DFT results

Ir3 Li4 O8 Ta1 (R-3m); PBEsol (remark: doubtful); density of states N(E) averaged over approximately E_F ± 0.4 eV 0.362 states/eV per atom; highest spin magnetic moment among all atomic sites 0.443 μ_B
ordered LiAlSi0.5Ge1.5O6 (P1); MACE-MPA-0 (machine-learned potential); average volume per atom 10.8 Å3/atom
N2 Nb1 Zr1 (P-6); PBEsol (remark: doubtful); density of states N(E) averaged over approximately E_F ± 0.4 eV 0.441 states/eV per atom
ordered InSe0.5S0.5 (P-6m2); PBE+D3; m_h* (harmonic average over directions) 0.132 mₑ
CdMnSeTe (Cm); r2SCAN (remark: doubtful: it includes the strain energy of another functional's geometry); formation energy from the elements -0.68 eV per atom
Pt2Ge (Pnma); PBE; formation energy from the elements -0.34 eV per atom
ordered In0.5Sc0.25Al0.25N (Pm), on the lattice of In2GaAlN4; PBE; average electron effective mass 0.21 mₑ
LaScO3 (P3m1), at 3 GPa; WC; average volume per atom 13.3 Å3/atom; vs experimental value: LaScO3 (Pnma) at ambient pressure: volume 13.31 Å³/atom (diffraction)